Si₅Ge₃Sn₂ (R3m), biaxial ε∥ = -1.5%, (0001) plane by DFT-PBE => atomic volume 23.7 A^3/atom
Hg₂STe (Cm) by Stillinger-Weber (force field) => atomic volume 29.0 A^3/atom
hexagonal close-packed elemental ruthenium by DFT (LDA) => atomic volume 13.2 A^3/atom [observed: volume = 13.57 Å³/atom (diffraction)]
ThCo₂ (Fd-3m) by DFT-r2SCAN => atomic volume 15.4 A^3/atom
PbSiCSn (P3m1) by PET-OMat-S (machine-learned potential) => atomic volume 22.5 A^3/atom
β-elemental tin (I4₁/amd), biaxial ε∥ = -3%, (001) plane by TPSS => atomic volume 26.4 A^3/atom [observed: unstrained Sn (I41/amd): volume = 27.05 Å³/atom (diffraction)]
SnPt₂Se₆ (P-3m1) by r²SCAN+D3(BJ) => atomic volume 22.8 A^3/atom
BiTiO3 (R3m) by MACE-MPA-0 (machine-learned potential) => atomic volume 13.1 A^3/atom
Bi₄O₄TeSe (Cmmm), [010] axis strained uniaxially by -1% by MACE-MPA-0 (machine-learned potential) => atomic volume 19.8 A^3/atom
wurtzite magnesium telluride (P6₃mc), biaxial ε∥ = +1.5%, (0001) plane by DFT-PBE => atomic volume 35.1 A^3/atom [observed: unstrained MgTe (P63mc): volume = 33.00 Å³/atom (diffraction)]
Ta₆VC₇ (Immm) by PET-OMAD-S (machine-learned potential) => atomic volume 10.7 A^3/atom
ZrSi₂O₆ (C222) by DFT-r2SCAN => atomic volume 17.0 A^3/atom
LuHf₂Zr (Pmm2) by DFT-PBE => atomic volume 23.8 A^3/atom
Ti₂PdCu (Pmm2) by DFT-PBEsol => atomic volume 14.4 A^3/atom
Fe₂Co₃Ni₃ (P4mm), [110] axis strained uniaxially by -0.75% by PET-OMat-S (machine-learned potential) => atomic volume 11.0 A^3/atom
In₃Al₂As₃P₂ (R3m) by DFT-r2SCAN => atomic volume 25.1 A^3/atom
CdZnSSe (P3m1), biaxial ε∥ = -1.5%, (11-20) plane by MACE-MPA-0 (machine-learned potential) => atomic volume 24.6 A^3/atom
SnCdS2 (P4mm) by rev-vdW-DF2 => atomic volume 24.4 A^3/atom
Mg₃ZnCd₂S₃Se₃ (Cm), [010] axis strained uniaxially by -3% by DFT-PBE => atomic volume 24.9 A^3/atom
body-centered cubic elemental lithium by DFT-PBE => atomic volume 20.3 A^3/atom [observed: volume = 21.63 Å³/atom (293 K, diffraction)]
WMo3S6Se2 (P3m1), +2% biaxial strain in the (0001) plane by GFN1-xTB (tight binding) (remark: doubtful: it relaxed to a cell whose proportions differ from the given one's by over 8%) => atomic volume 18.6 A^3/atom
cuprite (red copper oxide), external pressure of 6 GPa by DFT-r2SCAN => atomic volume 12.3 A^3/atom [observed: Cu2O (Pn-3m) at ambient pressure: volume = 12.96 Å³/atom (diffraction)]
Li₂ZrN₂ (lithium zirconium nitride) (P-3m1), [11-20] axis strained uniaxially by +1.5% by DFT-PBEsol => atomic volume 10.1 A^3/atom
HfSn₃S₃Se₅ (Pm) by PET-OMat-S+D3(BJ) (machine-learned potential) => atomic volume 24.4 A^3/atom
WSSe (P-3m1) by DFT (LDA) => atomic volume 18.3 A^3/atom
NaFeN (P6₃mc), biaxial ε∥ = -0.5%, (10-10) plane by DFT-PBEsol => atomic volume 12.4 A^3/atom
GaAlAs2 (Cm), +0.8% biaxial strain in the (100) plane by PET-MAD-S 1.6 (machine-learned potential) => atomic volume 23.2 A^3/atom
ZrMoS₄ (P-6m2), [11-20] axis strained uniaxially by +0.75% by GFN1-xTB (tight binding) => atomic volume 19.5 A^3/atom
Na₃PS₄ (sodium tetrathiophosphate) (P-42₁c), external pressure of 3 GPa by DFT (LDA) => atomic volume 18.2 A^3/atom
In₂AlAs₃ (P-3m1) by PET-OMat-S (machine-learned potential) => atomic volume 22.0 A^3/atom
L10 NiFe (P4/mmm), at 6 GPa by DFT-PBE => atomic volume 11.0 A^3/atom [observed: NiFe (P4/mmm) at ambient pressure: volume = 11.49 Å³/atom (diffraction)]
WNbSi₄ (Cmmm) by PET-OMAD-S (machine-learned potential) => atomic volume 13.9 A^3/atom